How well do first-principles methods describe (C4H6O2N2)(C2H2O4)·2H2O (P-1)?

Volume. Calculations give 8.52 Å³/atom with r2SCAN+rVV10, 8.772 Å³/atom with HSE06+D3, 8.643 Å³/atom with r2SCAN+D3(BJ), 8.796 Å³/atom with rVV10, 8.718 Å³/atom with r2SCAN+D3(BJ)-ATM and 8.771 Å³/atom with PET-OMat-S+D3(BJ) (machine-learned potential). Experiment gives 8.99 Å³/atom (120 K, diffraction).